Simulation summary

Calculations on HgPdTi4 [P4/mmm, No. 123] (at the lattice parameters of Zr4PdHg) with DFT-r2SCAN yield an average nearest-neighbour interatomic distance of 2.980 Å and a mean radius of the first coordination shell around the titanium site of 3.198 Å.
With AM05, we obtain for Be2Na2AsP [Imma, No. 74] (remark: doubtful) an average electron effective mass of 0.50 m_0.
With DFT-r2SCAN, we obtain for B19 IrW (+0.8% (001) biaxial strain) an electronic DOS in a window of about ±0.2 eV centered on the Fermi energy of 0.588 states/eV per atom, a Fermi-surface average of vF of 6.030 10⁵ m/s, an energy difference ΔE with respect to the unstrained lattice of 4.233 meV/atom and a mean biaxial stress (tension positive) of 5.861 GPa.
With SG4, we obtain for HfBa2S2Se2 [I4/mmm, No. 139] (+2.4% biaxial strain in (001), no Poisson relaxation) an energy difference ΔE with respect to the unstrained lattice of 14.56 meV/atom and a mean biaxial stress (tension positive) of 3.344 GPa.
With DFT-r2SCAN, we obtain for Ga2AlCo3 [P-3m1, No. 164] a ρ of 8.333 g/cm^3, an average nearest-neighbour interatomic distance of 2.446 Å, a unit-cell edge length a of 4.009 Å, a lattice parameter c of 4.914 Å, a mean bond length at the Al site for 8-fold coordination of 2.458 Å and a mean bond length at the Ga site for 8-fold coordination of 2.455 Å.
With HISS, we obtain for AlAg2 [I4/mmm] an electronic DOS in a window of about ±0.2 eV centered on the Fermi energy of 0.181 states/eV per atom and a Fermi-surface average of vF of 14.06 10⁵ m/s.
Calculations on Ti5Si [R32, No. 155] with TM yield an electronic DOS in a window of about ±0.2 eV centered on the Fermi energy of 0.893 states/eV per atom.
With DD-r2SCANH, we obtain for NaCsSeF6 [P312, No. 149] (+1% (0001) biaxial strain) a calculated bandgap energy of 8.6 eV.
Calculations on Au2Cs4HCl [P2/m, No. 10] with PET-OMat-S (machine-learned potential) yield a GH of 4.88 GPa, an E_Hill of 12.43 GPa, a ν (Hill average) of 0.274, an isotropic aggregate VP of 1.887 km s⁻¹, a S-wave velocity of the polycrystalline material of 1.053 km s⁻¹ and a θD^el of 97.86 K.
Calculations on Al4P2AsSb [R3m, No. 160] with DFT-PBEsol yield a θD^el of 397.1 K.
In experiments on C (Fd-3m), the band gap is 5.3 eV (diamond, 298 K). With AM05, we obtain for diamond (carbon) a calculated bandgap energy of 4.0 eV.
With DFT-PBEsol, we obtain for Rh2Pt [I4/mmm, No. 139] a calculated bandgap energy of 0.0 eV.
Experimentally, InTe (Fm-3m) has a volume of 29.22 Å³/atom (diffraction). Calculations on indium monotelluride (InTe) [R3m, No. 160] with PET-MAD-S 1.6+D3(BJ) (machine-learned potential) yield a mean atomic volume of 35 Å^3/atom.
Calculations on CoZn6MnN2 [I4/mmm, No. 139] with DFT (LDA) (remark: doubtful: it includes the strain energy of another functional's geometry) yield a ΔH_mix relative to Zn3CoN (P4/mmm) and MnZn3N (P4/mmm) of -21.54 meV/atom.
As measured, unstrained PdP2 (C2/c) has a band gap of 0.65 eV. Calculations on PdP2 [C2/c] (-2.4% uniaxial strain along [001]) with DFT-HSE06 yield a calculated bandgap energy of 1.1 eV.
Calculations on Y2ZnCu2Se5 [Cm, No. 8] with r2SCAN+SOC (remark: doubtful) yield a harmonic mean of the directional hole effective masses of 1.185 m_0.
Calculations on ZnCd4STe4 [R3m, No. 160] (-0.5% (11-20) biaxial strain) with PET-MAD-S 1.6 (machine-learned potential) yield an energy difference ΔE with respect to the unstrained lattice of 0.406 meV/atom and a mean biaxial stress (tension positive) of -0.382 GPa.
With DFT-PBEsol, we obtain for Bi4AuIn3 [I-42m, No. 121] (at the lattice parameters of In3AuSb4) an electronic DOS in a window of about ±0.2 eV centered on the Fermi energy of 0.458 states/eV per atom.
With optB88-vdW, we obtain for AlGa5In2P8 [P3m1, No. 156] a calculated direct gap Eg,dir of 0.707 eV.
Calculations on GaCo2Ge [Fm-3m, No. 225] with optB88-vdW yield a lowest optical-branch frequency at the BZ center (negative for an imaginary mode) of 172.9 1/cm.
With PET-MAD-S 1.6 (machine-learned potential), we obtain for Al4Se3STe2 [C2, No. 5] a formation enthalpy of -0.7 eV atom⁻¹.
Calculations on TaLaCa2O6 [R-3, No. 148] (P = 5 GPa) with DFT-r2SCAN yield a lowest optical-branch frequency at the BZ center (negative for an imaginary mode) of 109.6 1/cm, a one-third of the trace of the high-frequency dielectric tensor of 4.088, an isotropically averaged refractive index n(λ → ∞) of 2.022 and a refractive index difference ne − no of -0.020.
With MACE-MPA-0 (machine-learned potential), we obtain for InMo4B2P [P-6m2, No. 187] a bulk modulus B of 170 GPa.
With DFT-HSE06, we obtain for BiK2LiCl6 [R3, No. 146] (at the lattice parameters of LiAg2BiCl6) a calculated direct gap Eg,dir of 5.040 eV.
Calculations on Li2Ba2BiAs [P-6m2] with PET-OMat-S+D3(BJ) (machine-learned potential) (remark: without LO-TO splitting) yield a maximum zone-center phonon frequency (no LO-TO splitting) of 369 1/cm.
With HISS+SOC, we obtain for In5As4Sb [I-4m2, No. 119] (ε = +2.4% along [001], all other strain components zero) a calculated bandgap energy of 0.2 eV.
Calculations on MgYNO [Pmc21] with DFT-HSE06 yield a mean atomic volume of 14 Å^3/atom.
Calculations on Al2Ga4HgAgY2 [C222, No. 21] with PET-OMat-S (machine-learned potential) yield a GH of 33.45 GPa, an E_Hill of 87.38 GPa, a maximum phonon frequency at Γ (simulation cell) of 283.0 1/cm, a ΔH_mix relative to YAgGa2Al (I-4m2) and YHgGa2Al (I-4m2) of -9.715 meV/atom, a ν (Hill average) of 0.306 and an isotropic aggregate VP of 4.184 km s⁻¹.
With DFT-PBEsol, we obtain for Cu2AlGaSTe3 [P1] (remark: doubtful) an average electron effective mass of 0.23 m_0.
Calculations on In3NaP2Te2 [P-4m2, No. 115] (at the lattice parameters of NaIn3P2Se2) with DFT-PBEsol yield a calculated direct gap Eg,dir of 0.805 eV.
With DFT-HSE06, we obtain for CsSnFBr2 [P21/m] (at 3 GPa) a calculated bandgap energy of 3.7 eV.
Calculations on HgCd2MgS4 [Pm, No. 6] (-2.4% uniaxial deformation along [001]) with DFT-PBEsol yield a calculated direct gap Eg,dir of 1.052 eV.